First-principles data

Q: What does r2SCAN0 give for zinc-blende cadmium(II) selenide?
A: The elastic stiffness coefficient c33 is 67.0 GPa, the elastic stiffness coefficient c44 is 24.2 GPa and the elastic stiffness coefficient c66 is 24.2 GPa.

Task: estimate the PBE+D3 result for the lutetium cobalt carbide LuCoC₂ (Amm2).
Answer: magnetization M 0.0 μB per atom

In experiments on TaC (Fm-3m), the bulk modulus is 330 GPa.
Task: estimate the vdW-DF3-opt2 result for rock-salt tantalum(IV) carbide.
Answer: bulk elastic modulus 336 GPa

Task: estimate the HSE06 result for SrLiBO₃ (P2₁/c).
Answer: computed minimum direct band gap 6.43 eV

Q: What does BLYP give for K2CrO4 (Pnma) (remark: it relaxed far from the starting structure; the highest of several in any direction)?
A: The zone-center LO phonon frequency is 933 cm-1.

When Ge3N4 (phase not stated) is measured, the formation enthalpy is -15.1 kcal/mol (298 K).
Q: What does BEEF-vdW give for phenacite-type trigermanium tetranitride?
A: The E_f is 0.1 eV per atom.

Measurements on CsYCdSe3 (Cmcm) find a = 4.239, b = 15.819, c = 11.064 Å (153 K, diffraction, on the paper's own axes).
Q: What does PBEsol give for the cesium yttrium cadmium selenide CsYCdSe₃ (Cmcm)?
A: The lattice parameter a is 4.218 angstrom and the lattice parameter b is 15.810 angstrom.

Q: What does BLYP give for filled skutterudite Os₄LaSb₁₂?
A: The E_f is -0.1 eV per atom.

As measured, Tl (P63/mmc) has a = 3.45, c = 5.51 Å (hcp, 298 K).
Task: estimate the LAK result for α-elemental thallium.
Answer: lattice parameter a 3.736 angstrom and lattice parameter c 5.903 angstrom

Experiment gives CaIrO3 (Cmcm) a = 3.143, b = 9.882, c = 7.302 Å (diffraction, on the paper's own axes).
Task: estimate the B3LYP result for post-perovskite calcium iridate.
Answer: lattice parameter a 3.196 angstrom, lattice parameter b 9.974 angstrom and lattice parameter c 7.299 angstrom

Q: What does vdW-DF-cx give for chalcopyrite LiInTe2 (I-42d)?
A: The average volume per atom is 33 Å³ per atom.

Measurements on Sr3Cr2O8 (R-3m) find a volume of 13.89 Å³/atom (diffraction).
Q: What does HSE06 give for the strontium chromium oxide Sr₃Cr₂O₈ (R3̄m)?
A: The average volume per atom is 14 Å³ per atom.

Experiment gives MnI2 (P-3m1) a formation enthalpy of -58 kcal/mol, or -0.838 eV/atom (298 K).
Task: estimate the PBE result for CdI2-type manganous iodide.
Answer: E_f -0.4 eV per atom

Q: What does HSE06 give for cubic chromium(III) nitride (remark: in its own antiferromagnetic order)?
A: The magnetization M is 0.0 μB per atom.

Experiment gives MoSe2 (P63/mmc) a smallest direct gap of 1.47 eV (single crystal, optical absorption).
Task: estimate the r2SCAN+D3 result for 2H-molybdenum(IV) selenide (P6₃/mmc).
Answer: computed minimum direct band gap 1.50 eV

Experiment gives LaCu2 (P6/mmm) a volume of 20.76 Å³/atom (diffraction).
Task: estimate the PBEsol result for the La-Cu compound LaCu₂ (P6/mmm).
Answer: average volume per atom 20 Å³ per atom